First-principles data

monoclinic Ti3TaAl4 in C2/m, Al-site Ga (site 1 of 2), 1 of 16 replaced by HSE06 hybrid DFT → density of states within about 0.4 eV of the Fermi level 0.497 states/eV per atom
tetragonal LiCaN in P42/mmc by r2SCAN meta-GGA → lattice constant a 3.796 Å, lattice constant c 6.424 Å
Ta4NbFe in C2/m by r2SCAN meta-GGA → magnetic moment 0.09 μB/atom
CuBiSF2 in Cmcm, (100) surface, 3.8 Å film by HSE06 hybrid DFT → computed smallest direct gap 3.750 eV
orthorhombic LaSF in Pnma, S-site Se, with 12.5% selenium by HSE06 hybrid DFT → computed widest gap near the Fermi level 4.004 eV, computed gap between filled and empty levels 4.004 eV [experimental value: undoped LaSF (P4/nmm): optical gap = 2.8 eV (at an unstated temperature)]
monoclinic BaTiO3 in Pm, neutral O vacancy defect (next to 1 Ti), cell size N_atoms = 30 by PBE0 (remark: doubtful: the moment doesn't fit the electron count, so bands are partly filled on this k-mesh) → computed widest gap near the Fermi level 2.774 eV, computed gap between filled and empty levels 0.000 eV, net spin moment of the cell 1.251 μB, largest spin moment on one atom 0.155 μB [experimental value: undoped BaTiO3 (perovskite, P4mm): band gap = 3.3 eV (approximate)]
tetragonal MnFe2Al in I4/mmm, Mn-site Mg, 1 of 8 replaced by DFT (PBEsol) → lattice constant a 3.974 Å, lattice constant c 5.622 Å, mean distance from the doped site to its 8 nearest neighbours 2.504 Å, change in volume per atom 1.329 %
kesterite Cu2ZnGeS4 in I-4, Ge-site Rh, 1 of 4 replaced by DFT-LDA → net spin moment of the cell 0.997 μB, largest spin moment on one atom 0.479 μB
PdAu12In6 in R-3, (0001) surface, 8.0 Å film by r2SCAN meta-GGA → mean distance to the nearest neighbour 2.804 Å, distance between the film's outermost nuclei 5.587 Å, shortest distance between two atoms 2.788 Å
tetragonal La8Ge5Bi in I-4 by DFT (PBEsol) → density of states within about 0.4 eV of the Fermi level 0.645 states/eV per atom
trigonal Sc3Pt2Ag3 in P31m, neutral Ag vacancy defect, relative to the pure elements, supercell of 24 atoms by r²SCAN+SOC (remark: doubtful: it includes the strain energy of another functional's geometry) → formation energy 1.21 eV
tetragonal Y2Cu8Al3Ga in P-4m2 by r2SCAN meta-GGA → reflectance at 589 nm 52.05 %, refractive index at 589 nm 2.958, refractive index at 193 nm 1.106, extinction coefficient at 193 nm 1.982